Computed values

Ta8InTe (P42/m) was studied in r²SCAN+rVV10, where its ΔHf equals -0.03 eV atom⁻¹. FePd (C2/m) was studied in DFT (r2SCAN), where its ΔHf equals -0.06 eV atom⁻¹. La2LiO2 (I4/mmm) was studied in DFT (r2SCAN), where its ΔHf equals -2.44 eV atom⁻¹. Ir2O7Th2 (Fd-3m) was studied in DFT (r2SCAN), where its ΔHf equals -2.38 eV atom⁻¹. Within DFT (r2SCAN), AuGaPtSi (Pmn21) is found to have a ΔHf of -0.40 eV atom⁻¹. Pd2Sn (Pnma) was studied in DFT (r2SCAN), where its ΔHf equals -0.53 eV atom⁻¹. Bi8Rh5 (P-1) was studied in r²SCAN+rVV10, where its ΔHf equals -0.19 eV atom⁻¹. O30Ti7W6 (P3) was studied in DFT (r2SCAN), where its ΔHf equals -2.72 eV atom⁻¹. BeMg15P32SiSn15 (P-4) was studied in r²SCANh, where its ΔHf equals -0.42 eV atom⁻¹. In experiments on MgS (Fm-3m), the formation enthalpy is -347.2 kJ/mol, or -1.799 eV/atom (rocksalt, 298 K). Within r²SCAN+rVV10, B1 MgS is found to have a ΔHf of -1.70 eV atom⁻¹. N5Th4Ti (Immm) was studied in DFT (PBEsol), where its ΔHf equals -1.66 eV atom⁻¹. Within HSE06+D3, In2PSb (I-42d) is found to have a ΔHf of -0.19 eV atom⁻¹. Experimentally, Y2Zr2O7 (Fm-3m) has a formation enthalpy of -985.18 kcal/mol (298 K). Within hybrid DFT (HSE06), Y2Zr2O7 (Ama2) is found to have a ΔHf of -3.65 eV atom⁻¹. Ge5SbY10 (Amm2) was studied in DFT (r2SCAN), where its ΔHf equals -0.95 eV atom⁻¹. Within DFT (r2SCAN), LiNiAl2 (Fm-3m) is found to have a ΔHf of -0.48 eV atom⁻¹. Within DFT (r2SCAN), Ta4Co5Sb5 (I-4) is found to have a ΔHf of -0.31 eV atom⁻¹. Br32HgLi8Sn11 (C2/m) was studied in HSEsol, where its ΔHf equals -1.02 eV atom⁻¹. Within r²SCAN+U, CdMn3Si2O8 (Pmn21) is found to have a ΔHf of -2.44 eV atom⁻¹. BaLiPd (Pnma) was studied in DFT (r2SCAN), where its ΔHf equals -0.40 eV atom⁻¹. In2K2Ru8Sn5Ta3 (P4/mmm) was studied in r²SCAN+rVV10, where its ΔHf equals -0.33 eV atom⁻¹. In the lab, AuSn4 (Aea2) shows a formation enthalpy of -39.5 kJ/mol (by solution calorimetry). Within DFT (r2SCAN), η-AuSn4 (Ccce) is found to have a ΔHf of 0.03 eV atom⁻¹. Within DFT (r2SCAN), S3ScY (Pnma) is found to have a ΔHf of -2.30 eV atom⁻¹. CuAl2PN4 (Pnma) was studied in DFT (r2SCAN), where its ΔHf equals -0.97 eV atom⁻¹. Within DFT (r2SCAN), AlCaO4Y (Pnma) is found to have a ΔHf of -3.52 eV atom⁻¹. Within DFT (r2SCAN), Li2S2Se2SnZn (Pc) is found to have a ΔHf of -1.00 eV atom⁻¹. Hf3In2N2 (P-3m1) was studied in DFT (r2SCAN), where its ΔHf equals -1.10 eV atom⁻¹. Within DFT (r2SCAN), Ge2O8TiZn2 (Cmc21) is found to have a ΔHf of -2.10 eV atom⁻¹. Within hybrid DFT (HSE06), MnHf2O5 (Cmcm) is found to have a ΔHf of -3.19 eV atom⁻¹. Hf6N9Ra2 (P-1) was studied in DFT (r2SCAN), where its ΔHf equals -1.70 eV atom⁻¹. Fe2IrAl2 (I4/mmm) was studied in DFT (r2SCAN), where its ΔHf equals -0.54 eV atom⁻¹. Within r²SCAN+rVV10, AgMg2RhSb2 (I-42d) is found to have a ΔHf of -0.41 eV atom⁻¹. Within DFT (r2SCAN), BiCe3Ge4O16 (C222) is found to have a ΔHf of -2.38 eV atom⁻¹.